Calculated properties

Rh2NiZn3 (P-3m1), (10-10) surface, 3.6 Å film by r2SCAN+rVV10 → surface energy 2.34 J/m2
Sn3Ge8C3 (Cm), neutral C vacancy (site 1 of 3), 42-atom cell by PBEsol → density of states within about 0.4 eV of the Fermi level 0.185 states/eV per atom
LaFeF6 (Fm-3m), (001) surface, 8.5 Å film by EV93 → ionization energy 7.03 eV
MgZn$_2$S$_3$ (Cmc2$_1$), neutral interstitial O atom, 48-atom supercell, elemental reference states by MS1 (remark: doubtful: it includes the strain energy of another functional's geometry) → formation energy -0.75 eV
Ti2C (I41/amd), O substituting for C, 1 in 8 by r2SCAN → density of states within about 0.4 eV of the Fermi level 0.587 states/eV per atom
NbPtS$_2$Se$_2$ (Pm), isolated sheet, 1 layer thick by r2SCAN+D3(BJ) → density of states within about 0.2 eV of the Fermi level 0.580 states/eV per atom
Mg$_4$Sc$_3$TiRh$_4$Pt$_4$ (P-42m) by PBEsol → density of states within about 0.4 eV of the Fermi level 0.422 states/eV per atom
β-NaFeO2-type magnesium silicon nitride, F-for-N substitution (site 2 of 2), 1 of 16 replaced by vdW-DF-cx → theoretical widest gap near the Fermi level 2.862 eV, theoretical gap between filled and empty levels 2.862 eV; vs expt.: undoped MgSiN2 (wurtzite-type superstructure, orthorhombic, Pna21): band gap 5.6 eV (powder, X-ray absorption and emission spectroscopy)